Simulation summary

PW91 predicts that Au5Cu in R32, rhombohedral has an E_f of 0.0 eV per atom.
DFT (LDA) predicts that PbTaCSn in P3m1, trigonal has a V/N of 20 Å³/atom.
MACE-MPA-0 (machine-learned potential) gives RhIr5Al6 in P4/mmm, tetragonal an E_f of -1.0 eV per atom.
DFT-r2SCAN gives Hf3ZrTi2N6 in P-1, triclinic ((001)-plane biaxial strain: +1.6%) a DOS within ~0.4 eV of EF of 0.370 states/eV per atom, a strain energy Es of 8.335 meV per atom and an avg. in-plane stress (+ = tension) of 7.358 GPa.
PET-OMat-S (machine-learned potential) predicts that Ta2TiCrO8 in Imm2, orthorhombic has a K0 of 184 GPa.
PET-OMAD-S (machine-learned potential) predicts that ZrTi2VSi4 in Pmm2 has a V/N of 15 Å³/atom.
optB88-vdW predicts that Ta2Mo3Co3 in Amm2 (at 3 GPa) has a calculated bandgap of 0.0 eV.
DFT-PBEsol gives fcc Ir in Fm-3m a V/N of 14 Å³/atom. As measured, it has a volume of 14.15 Å³/atom (diffraction).